Calculated properties

Calculations on ZrN in P63/mmc with WC (remark: doubtful: it includes the strain energy of another functional's geometry) yield an energy of formation of -2.1 eV/atom. In the lab, ZrN (B1, Fm-3m) shows a formation enthalpy of -368.4 kJ/mol, or -1.909 eV/atom.

Calculations on bismuth incorporated on the tellurium sublattice (site 6 of 8) in ordered W0.75Mo0.25Te2 in Pm (6.25% Bi) with PBE+D3(BJ) yield a density of states within about 0.4 eV of the Fermi level of 0.324 states/eV per atom.

With PBE+D3(BJ), we obtain for an isolated sheet of TaVO5 in P21/m (2 layers) a mean distance to the nearest neighbour of 1.794 Å, a height between the outermost atoms of 14.32 Å and a mean spacing of the layers of 7.089 Å.

Calculations on nitrogen incorporated on the oxygen sublattice (next to 2 Al and 1 Si) in Ga2Al2SiO8 in Cm (12.5% N) with GGA-PBEsol yield a net spin moment of the cell of 1 μB and a largest spin moment on one atom of 0.527 μB.

With GFN1-xTB (tight binding), we obtain for ordered Al0.6Ga0.4P in I-4m2 a volume of 22 Å³/atom.

With GGA-PBEsol, we obtain for CoRuCu2Al8 in I4/mmm a density of states within about 0.4 eV of the Fermi level of 0.423 states/eV per atom.

With PBE+rVV10L, we obtain for a (100) film of CoPt2Ni3 (about 13 Å thick (on the ordered crystal's own axes), with Pd for the outermost Pt) a density of states within about 0.2 eV of the Fermi level of 1.399 states/eV per atom, a spin polarisation near the Fermi level of -73.16 % and a largest spin moment on one atom of 1.951 μB.

With r²SCAN, we obtain for Hf3SnO8 in Immm a lattice constant a of 6.413 Å, a lattice constant b of 6.784 Å and a lattice constant c of 6.819 Å.

With GGA-PBE, we obtain for the (100) facet of Cs2ZrPAs in Immm (10.3 Å film) a work function of 2.8 eV.

Calculations on an isolated sheet of Sb3AsN4 with LDA (remark: doubtful: it relaxed to a cell whose proportions differ from the given one's by over 8%) yield an energy of mixing from AsN and SbN as such sheets of 2.828 meV/atom.

Calculations on InAl2As2Sb in Imm2 with GGA-PBEsol yield a lattice constant a of 4.208 Å, a lattice constant b of 4.232 Å, a lattice constant c of 17.82 Å, a density of 4.609 g/cm³, a mean distance to the nearest neighbour of 2.539 Å and a shortest distance between two atoms of 2.487 Å.

With PET-OMat-S (machine-learned potential), we obtain for chalcopyrite copper aluminium diselenide a volume of 22 Å³/atom. In the lab, CuAlSe2 (I-42d) shows a volume of 21.54 Å³/atom (diffraction).

Calculations on phosphorus incorporated on the selenium sublattice (site 2 of 7) in ordered WS0.25Se1.75 in Pm (1 in 14) with r²SCAN+D3(BJ) yield a lattice constant a of 5.688 Å, a lattice constant b of 3.285 Å, a lattice constant c of 12.83 Å, a mean distance from the doped site to its 3 nearest neighbours of 2.396 Å and a change in volume per atom of -1.104 %.

With r²SCAN, we obtain for the (100) surface of WMoN2 in Imm2 (4.3 Å film) (remark: doubtful: it includes the strain energy of another functional's geometry) a surface energy of 2.2 J/m2.

Calculations on epsilon-gallium(II) selenide with SevenNet-0+D3(BJ) (machine-learned potential) yield an energy of formation of -0.6 eV/atom. Experiment gives GaSe (P-6m2) a formation enthalpy of -159 kJ/mol (298 K).

Calculations on ordered Ba0.5Sr0.5TiO3 in Pmm2 with GGA-PBEsol yield an energy of formation of -3.3 eV/atom.